{"compound": "Hf1 Nb1 O4", "space_group": "P-4m2", "system": "+1.5% [100] uniaxial strain", "method": "PBE", "density of states within about 0.2 eV of the Fermi level [states/eV per atom]": 0.659}
{"compound": "Hf2 O8 Ru1 V1", "space_group": "Cmm2", "method": "MACE-MPA-0 (machine-learned potential)", "bulk modulus [GPa]": 198}
{"compound": "ordered ReS1.25Se0.75", "space_group": "Pm", "system": "biaxially strained by -3% in the (001) plane", "method": "optB88-vdW", "calculated band gap [eV]": 0.00}
{"compound": "PtCu5", "space_group": "P2/m", "method": "r2SCAN", "calculated band gap [eV]": 0.00}
{"compound": "beta-BeO", "system": "biaxially strained by -2% in the (001) plane", "method": "PBEsol+D3", "volume [Å³/atom]": 6.9, "lab value": "unstrained BeO (P42/mnm): volume = 6.97 Å³/atom (diffraction)"}
{"compound": "Ge3 O9 Sn1 Zr2", "space_group": "Cmmm", "system": "12 GPa", "method": "PBEsol", "mean electron effective mass [m_e]": 0.36}
{"compound": "Ga1 In3 Se3 Te1", "space_group": "P3m1", "system": "biaxially strained by +1.2% in the (0001) plane", "method": "PBE+D3(BJ)", "lattice constant a [Å]": 4.098, "lattice constant c [Å]": 16.44, "density [g/cm³]": 5.407, "mean distance to the nearest neighbour [Å]": 2.665, "shortest distance from Te to its first shell of neighbours [Å]": 2.688, "longest distance from Te to its first shell of neighbours [Å]": 2.688}
{"compound": "MoPtS3Se", "space_group": "Pm", "method": "rVV10", "density of states within about 0.2 eV of the Fermi level [states/eV per atom]": 0.288, "largest spin moment on one atom [μB]": 0.101}
{"compound": "GeSi5N8", "space_group": "Pm", "system": "+2% uniaxial strain along [100], other dimensions held", "method": "PBE", "mean distance to the nearest neighbour [Å]": 1.760, "shortest distance from N to its first shell of neighbours [Å]": 1.732, "longest distance from N to its first shell of neighbours [Å]": 1.863}
{"compound": "Al1 B3 P4", "space_group": "P-43m", "system": "+1.5% [111] uniaxial strain", "method": "GFN1-xTB (tight binding)", "calculated band gap [eV]": 0.44}
{"compound": "Cu1 Mn3 N1", "space_group": "P-4m2", "method": "PBEsol", "density [g/cm³]": 7.624, "mean distance to the nearest neighbour [Å]": 2.013, "lattice constant a [Å]": 3.779, "lattice constant c [Å]": 7.394, "mean distance from the Cu site to its 12 nearest neighbours [Å]": 2.653}
{"compound": "alpha-Si3N4", "method": "PBEsol", "lattice constant a [Å]": 7.771, "lattice constant c [Å]": 5.633, "density [g/cm³]": 3.163, "mean distance to the nearest neighbour [Å]": 1.732, "shortest distance from N to its first shell of neighbours [Å]": 1.726, "longest distance from N to its first shell of neighbours [Å]": 1.753, "lab value": "a = 7.748, c = 5.618 Å (hexagonal, 298 K, hexagonal form with the longer c axis), density = 3.17 g/cm³ (trigonal)"}
{"compound": "PbZnNCl", "space_group": "P3m1", "method": "PET-OMat-S+D3(BJ) (machine-learned potential)", "lowest optical phonon at the zone centre (negative if imaginary) [cm⁻¹]": 45.70}
{"compound": "L10 CoPt", "space_group": "P4/mmm", "system": "spins ferromagnetic", "method": "r2SCAN", "net magnetic moment [μB/atom]": 1.25, "lab value": "CoPt (P4/mmm): net moment = 1.2 μB/atom"}
{"compound": "ordered Sn2.5Ge1.5C", "space_group": "I-4m2", "method": "PBEsol", "volume [Å³/atom]": 22.8}
{"compound": "As1 Ga1 In3 Sb3", "space_group": "Pmm2", "system": "+1.6% [010] uniaxial strain", "method": "PBEsol", "energy relative to the unstrained cell [meV/atom]": 1.281, "uniaxial stress, positive in tension [GPa]": 0.892}
{"compound": "ordered Hf0.5Ti0.5O2", "space_group": "P21/m", "system": "biaxially strained by +1.2% in the (010) plane", "method": "PBE", "longest distance from Ti to its first shell of neighbours [Å]": 2.017, "strain normal to the (010) plane [%]": -0.672}
{"compound": "Cd1 Li1 N1", "space_group": "P21/c", "method": "SevenNet-l3i5+D3(BJ) (machine-learned potential)", "formation energy [eV/atom]": -0.02}
{"compound": "B2 AuZn", "space_group": "Pm-3m", "method": "MACE-MPA-0 (machine-learned potential)", "formation energy [eV/atom]": -0.21, "lab value": "formation enthalpy = -46.1 kJ/mol, or -0.239 eV/atom (298 K)"}
{"compound": "Ge1 Si1 V1", "space_group": "Fdd2", "system": "+0.75% [100] uniaxial strain", "method": "PET-OMat-S (machine-learned potential)", "energy relative to the unstrained cell [meV/atom]": 0.582, "uniaxial stress, positive in tension [GPa]": 1.781}
{"compound": "KNbCl6", "space_group": "F-43m", "system": "+1.6% biaxial strain in the (001) plane", "method": "PBE+D3(BJ)", "density [g/cm³]": 2.404, "mean distance to the nearest neighbour [Å]": 2.503, "shortest distance from K to its first shell of neighbours [Å]": 3.459, "longest distance from K to its first shell of neighbours [Å]": 3.525}
{"compound": "Cs4RhCuC4", "space_group": "P-3m1", "system": "+1.5% biaxial strain in the (11-20) plane", "method": "vdW-DF", "calculated smallest direct gap [eV]": 0.957}
{"compound": "Ti4MoN5", "space_group": "P-6m2", "system": "on the lattice of W4MoN5", "method": "LDA", "density of states within about 0.2 eV of the Fermi level [states/eV per atom]": 0.782}
{"compound": "trigonal Se", "method": "r2SCAN", "remark": "doubtful: it includes the strain energy of another functional's geometry", "energy relative to the P3221 structure [meV/atom]": -0.01}
{"compound": "ordered AlSe0.75S0.25", "system": "sheet", "method": "r2SCAN", "remark": "doubtful", "hole mass (harmonic mean over directions) [m_e]": 2.248}
{"compound": "Ge1 S4 Sb2", "space_group": "R3m", "system": "biaxially strained by -2.4% in the (0001) plane", "method": "rev-vdW-DF2", "volume [Å³/atom]": 22.7}
{"compound": "ordered GaSe0.625S0.375", "space_group": "Cm", "system": "-3.6% equibiaxial strain in (100), other strain components zero", "method": "HSE06@PBE", "calculated smallest direct gap [eV]": 2.259}
{"compound": "alpha-VSO5", "space_group": "P4/n", "system": "FM", "method": "PBEsol", "volume [Å³/atom]": 11.4, "lab value": "VSO5 (P4/n): volume = 11.48 Å³/atom (diffraction)"}
{"compound": "Pt1 Sb2 Zn1", "space_group": "P-3m1", "method": "PBEsol+SOC", "density of states at the Fermi level [states/eV per atom]": 0.414, "mean Fermi velocity [10⁵ m/s]": 5.917}
{"compound": "CuAlCl2Br2", "space_group": "Cm", "method": "PBE+D3(BJ)", "volume [Å³/atom]": 23.2}
{"compound": "Al1 Ga2 In2 N5", "space_group": "Imm2", "system": "biaxially strained by +1% in the (001) plane", "method": "PBEsol", "volume [Å³/atom]": 12.8}
{"compound": "ordered In0.5Al0.5Sb", "space_group": "P3m1", "method": "PET-MAD-S 1.6 (machine-learned potential)", "volume [Å³/atom]": 32.2}